First-principles data

Calculations on F$_6$HgSr$_2$ (space group #189) with HSE06 hybrid DFT yield a calculated smallest valence-to-conduction band separation at the same k-point of 5.48 eV.
With r2SCAN+rVV10, we obtain for ordered Cd$_{0.5}$Zn$_{0.5}$S (space group #33) a ΔH$_f$ of -0.88 eV atom⁻¹.
Calculations on BiMnRh (space group #216) with r2SCAN meta-GGA yield a calculated bandgap energy of 0.00 eV.
Calculations on K3InAs2 (space group Ibam) with r2SCAN meta-GGA yield a ΔH$_f$ of -0.61 eV atom⁻¹.
Calculations on MnCrS2 (space group Pmma) with r2SCAN meta-GGA yield a density ρ of 4.23 g/cm^3, an energy relative to the most stable decomposition products of 68 meV atom⁻¹ and a cohesive energy of 4.11 eV atom⁻¹.
Calculations on Li$_6$Mn$_3$O$_{16}$Sn$_5$ (space group #1) with r2SCAN+U yield a max. atomic moment of 4.18 μB, a saturation magnetization of 0.00 T and an energy of the lowest non-ferromagnetic order relative to the ferromagnetic state of -16 meV per magnetic atom.
Calculations on CoO$_6$TiY$_2$ (space group #11) with r2SCAN+U yield a max. atomic moment of 2.56 μB, a saturation magnetization of 0.00 T and an energy of the lowest non-ferromagnetic order relative to the ferromagnetic state of -13 meV per magnetic atom.
With r2SCAN+U, we obtain for MnF3 (space group Fm-3m) an average volume per atom of 14.2 Å³ per atom. In the lab, MnF3 (C2/c) shows a volume of 12.55 Å³/atom (diffraction).
With r2SCAN meta-GGA, we obtain for rock-salt OSr (space group #225) an ion-clamped dielectric constant (r²SCAN) of 3.52. Measurements on it find an electronic permittivity of 3.31 (square of refractive index).
Calculations on C$_6$MnS (space group #38) with r2SCAN+rVV10 yield an average volume per atom of 13.4 Å³ per atom.
Calculations on AsBiS$_3$ (space group #161) with HSE06+D3 yield a ΔH$_f$ of -0.22 eV atom⁻¹.
With r2SCAN meta-GGA, we obtain for Mn$_3$N$_4$Si (space group #215) a ΔH$_f$ of -0.71 eV atom⁻¹.
Calculations on AgCsF$_6$Ni (space group #22) with r2SCAN+U yield a ΔH$_f$ of -1.94 eV atom⁻¹.
With DD-r2SCANH with spin-orbit coupling, we obtain for orthorhombic ClO$_4$Rb a calculated bandgap energy of 11.15 eV.
With r2SCAN+rVV10, we obtain for AgCl$_3$Ni (space group #167) an average volume per atom of 19.3 Å³ per atom.
Calculations on Be$_2$Ta (space group #191) with r2SCAN meta-GGA yield an average volume per atom of 11.3 Å³ per atom.
With r2SCAN meta-GGA, we obtain for B$_4$Ir$_3$Sc (space group #176) a net magnetization of 0.00 μB per atom.
Calculations on ordered K$_{0.5}$Na$_{0.5}$InTe$_2$ (space group #97) with HSE06 hybrid DFT yield a calculated bandgap energy of 1.59 eV.
Calculations on CdSnSr (space group #186) with r2SCAN meta-GGA yield a density ρ of 6.03 g/cm^3, a cohesive energy of 2.67 eV atom⁻¹ and a total density of states (TDOS) at E$_F$ of 0.051 per eV per atom.
Calculations on GeLi$_2$O$_5$V (space group #129) with r2SCAN meta-GGA yield a max. atomic moment of 0.70 μB, a saturation magnetization of 0.12 T and an energy of the lowest non-ferromagnetic order relative to the ferromagnetic state of 0.0 meV per magnetic atom.
Calculations on Zr2Si (space group I4/mcm) with DFT (PBE) yield a shear modulus μ of 88 GPa and an E-modulus of 214 GPa.
With DFT (PBE), we obtain for Na3YBr6 (space group P-31c) a density ρ of 3.22 g/cm^3, an energy relative to the most stable decomposition products of -1 meV atom⁻¹ and a cohesive energy of 3.29 eV atom⁻¹.
Calculations on FeO$_7$Ti$_2$V (space group #14) with r2SCAN+U yield a net magnetization of 0.00 μB per atom.
With r2SCAN meta-GGA, we obtain for Bi$_2$MgNi (space group #63) a density ρ of 8.89 g/cm^3, an energy relative to the most stable decomposition products of 226 meV atom⁻¹, a cohesive energy of 2.66 eV atom⁻¹ and a total density of states (TDOS) at E$_F$ of 0.43 per eV per atom.